First-principles data

DFT (PBEsol) gives 3C-SiC (-1% uniaxial strain parallel to [110]) a wavenumber of the lowest-lying optical phonon at the Brillouin zone centre (negative if imaginary) of 788.2 cm^-1.

When InN (F-43m) is measured, the highest zone-centre phonon is 457 cm⁻¹ (film, Raman scattering). DFT (PBEsol) gives w-InN (under 3 GPa) (remark: without LO-TO splitting) a highest optical phonon frequency at Γ of 577 cm^-1.

SCAN predicts that A15 Nb3Ga has an electronic DOS in a window of about ±0.2 eV centered on the Fermi energy of 1.381 states/eV per atom.

In the lab, Sr (Fm-3m) shows a = 6.087 Å (293 K) and a density of 2600 kg/m³ (α, fcc, 293 K). DFT (PBEsol) predicts that fcc Sr has a unit cell dimension a of 5.918 Å, a calculated density of 2.808 g/cc, an average nearest-neighbour interatomic distance of 4.185 Å and an average bond length from Sr to its 12 closest atoms of 4.185 Å.

SevenNet-l3i5 (machine-learned potential) predicts that ZrWN in P4/nmm has a single-crystal elastic constant C11 of 301.9 GPa, a single-crystal elastic constant C12 of 201.2 GPa, a single-crystal elastic constant C13 of 113.0 GPa, a single-crystal elastic constant C33 of 342.9 GPa and a single-crystal elastic constant C44 of 56.25 GPa.

In experiments on unstrained CaS (NaCl structure, Fm-3m), the smallest direct gap is 5.34 eV (2 K, at X). HSE06@PBE predicts that rock salt CaS in Fm-3m, #225 (+2.4% uniaxial strain parallel to [001]) has a calculated direct band gap of 4.391 eV.

Experiment gives CaF2 (fluorite, Fm-3m) at ambient pressure a thermal conductivity of 9.7 W/(m K) (300 K). PET-MAD-S 1.6 (machine-learned potential) predicts that CaF2 in Fm-3m (at 5 GPa) has an average lattice thermal conductivity at room temperature of 13.77 W/mK and a κl,avg (300 K, no isotope scattering) of 13.87 W/mK.

As measured, SnO2 (rutile, P42/mnm) at ambient pressure has a bulk modulus of 203 GPa. DFT (PBEsol) gives rutile SnO2 in P42/mnm (at 6 GPa) a K0 of 221 GPa.

PET-OMAD-S (machine-learned potential) gives InAl2P2As in I-4m2, #119 a single-crystal elastic constant C44 of 44.87 GPa, a Poisson's ratio νH in the Hill approximation of 0.293, a hardness (Vickers, empirical estimate) of 5.196 GPa, a polycrystalline P-wave velocity of 5.624 km s⁻¹, a polycrystalline shear wave velocity of 3.045 km s⁻¹ and a θD from the mean sound velocity of 356.8 K.

DFT (LDA) gives CaPb2Bi2 in P-3m1, #164 a ΔHf of -0.25 eV/atom.

DFT (LDA) gives NaLi2P in Fm-3m, #225 a wavenumber of the lowest-lying optical phonon at the Brillouin zone centre (negative if imaginary) of 195.9 cm^-1.

PBE+D3 gives antifluorite Li2Te in Fm-3m, #225 (remark: doubtful) a CBM effective mass of 0.30 m_0.

PET-OMAD-S (machine-learned potential) gives BaZn in Pm-3m a volume per atom of 31.9 Å3/atom.

DFT (PBEsol) predicts that AgIr3 in Pm-3m has a volume per atom of 14.6 Å3/atom.

Experimentally, BAs (F-43m) has a smallest direct gap of 4.12 eV (298 K, ellipsometry). GFN1-xTB (tight binding) gives cubic BAs in F-43m, #216 a calculated direct band gap of 3.498 eV.

PET-OMAD-S (machine-learned potential) predicts that Sr2SO in P4/mmm, #123 has a volume per atom of 22.3 Å3/atom.